r²SCAN gives SrBi4Te3 [Pm-3m] an atomic volume of 35.0 A^3/atom.
r²SCAN predicts that NaMgBO3 [C2/m] has an atomic volume of 9.9 A^3/atom. As measured, NaMgBO3 (C2/c) has a volume of 10.02 Å³/atom (295 K, diffraction).
r²SCAN gives Li$_{6}$Ir$_{3}$Sb [P$\bar{3}$1m, trigonal] an atomic volume of 15.9 A^3/atom.
r²SCAN predicts that B2 LiPd has an atomic volume of 13.1 A^3/atom. When LiPd (Pm-3m) is measured, the volume is 13.31 Å³/atom (diffraction).